First-principles data

| Crystal | Symmetry | System | observed | Method | Calculated energy gap [eV] |
|---|---|---|---|---|---|
| CrPS₄ (chromium thiophosphate) | #12 | isolated sheet, layer count 2 | bulk CrPS4 (C2/m): optical gap 1.4 eV (optical absorption edge) | DFT (LDA) | 0.45 |
| 2H-aluminum phosphide | - | (112̄0) face, film 17.4 angstroms in thickness | bulk AlP (F-43m): band gap 2.45 eV (300 K, indirect absorption edge) | HSE06@PBE | 2.56 |